Computed values

| formula | space group | system | theory | remark | result | observed |
|---|---|---|---|---|---|---|
| SnHfS4 | C2/c, #15 | - | SOGGA | doubtful: it includes the strain energy of another functional's geometry | enthalpy of formation -0.95 eV per atom | - |
| ReNb2ZrS8 | P3m1, #156 | - | HSE06+D3(BJ) | - | density of electronic states g(E) within roughly 0.4 eV on either side of the Fermi level 0.309 states/eV per atom; DOS spin polarization near EF -33.91 %; largest local magnetic moment (spin contribution) 0.528 Bohr magnetons | - |
| Ga2CaSb2O7 | R32, #155 | - | HSE06 | - | computed band gap 4.32 eV | - |
| SrCsCO3F | P-6m2, #187 | - | PBEsol | - | bulk modulus K 48 GPa | - |
| CuHf3Mg2 | P4/mmm, #123 | - | r2SCAN+SOC | - | computed band gap 0.00 eV | - |
| D022 Pd3Ta | I4/mmm, #139 | uniaxial ε_[100] = +3.6%, ε⊥ = 0 | PBEsol | - | lowest optical phonon frequency at Γ (imaginary shown as negative) 110.0 1/cm | - |
| CdLiKO2 | P3m1, #156 | - | r2SCAN | - | computed minimum direct energy gap 1.742 eV | - |
| CuAu-ordered InCuS2 | - | +1% (001) biaxial strain | HISS | - | volume per atom 21.4 Å³/atom | unstrained InCuS2 (I-42d): volume 21.22 Å³/atom (diffraction) |
| Au2HfSc | Fm-3m, #225 | - | PBEsol | without LO-TO splitting | highest Γ-point phonon frequency 199 1/cm | - |
| stannite-type ZnCu2SiS4 | - | - | PBEsol | - | c13 75.82 GPa; c33 122.0 GPa; c44 51.36 GPa; ν_VRH 0.320; longitudinal wave velocity of the polycrystalline aggregate 5.862 km s⁻¹; vt (polycrystal) 3.013 km s⁻¹ | - |
| As2SSe2 | R-3m, #166 | biaxially strained by +3% in the (0001) plane, cell otherwise fixed | HSE06+D3(BJ) | - | computed band gap 0.64 eV | unstrained As2SSe2 (amorphous): optical gap 1.94 eV |
| Ti2S | P6_3/mmc, #194 | - | PBEsol | - | computed band gap 0.00 eV | Ti2S (Pnnm): band gap 0 eV (metallic, no gap) |